Formula & Symmetry & Case & Functional & Remark & Maximum zone-center phonon frequency (no LO-TO splitting) [cm-1] & experiment \\
\hline
tetragonal Ir3Ga2Al & P4/mmm, No. 123 & (001) biaxial strain, ε∥ = +1.5%, ε⊥ = 0 & HSE06 & without LO-TO splitting & 371 & - \\
cubic ZrV4Hf & F-43m, No. 216 & constrained to the ZrV4W lattice & PBEsol & without LO-TO splitting & 308 & - \\
Ba2ScTaO6 & I4/m & on the lattice of Sr2ScTaO6 & r2SCAN & without LO-TO splitting & 889 & - \\
trigonal Na2LiRhH6 & P-3m1, No. 164 & -0.8% (0001) biaxial strain & AM05 & without LO-TO splitting & 1901 & - \\
tetragonal Cu2AlGaS4 & I-4, No. 82 & - & r2SCAN & without LO-TO splitting & 437 & - \\
monoclinic HfTiS4 & C2/c, No. 15 & constrained to the HfZrS4 lattice & rVV10 & without LO-TO splitting & 312 & - \\
orthorhombic AgPS & Pnma, No. 62 & - & PET-OMat-S (machine-learned potential) & without LO-TO splitting & 495 & - \\
hexagonal Mo2Ru3Ni & P-6m2, No. 187 & shear strain of +2.25% between the [11-20] and [1-100] directions & PBEsol & without LO-TO splitting & 254 & - \\
orthorhombic ScGeNO2 & Imma, No. 74 & - & MACE-MPA-0+D3(BJ) (machine-learned potential) & without LO-TO splitting & 738 & - \\
ilmenite-type ZnMnO3 & - & - & SevenNet-l3i5 (machine-learned potential) & without LO-TO splitting & 617 & - \\
tetragonal TiV5Sn2 & P-4m2, No. 115 & - & PET-OMat-S (machine-learned potential) & without LO-TO splitting & 278 & - \\
BaBiS3 & Imma & - & HSE06 & without LO-TO splitting & 270 & - \\
tetragonal Ga7NP6 & I-4m2, No. 119 & - & HSE06 & without LO-TO splitting & 481 & - \\
rhombohedral ZnGeN2 & R-3m, No. 166 & - & PBEsol & without LO-TO splitting & 628 & ZnGeN2 (Pna21): highest zone-centre phonon 785.9 cm⁻¹ (single crystal, polarized micro-Raman) \\
cubic FrCsAgInCl6 & F-43m, No. 216 & - & r2SCAN & without LO-TO splitting & 279 & - \\
tetragonal Pt8Co2ZnHg & I4/mmm, No. 139 & - & PBEsol & without LO-TO splitting & 249 & - \\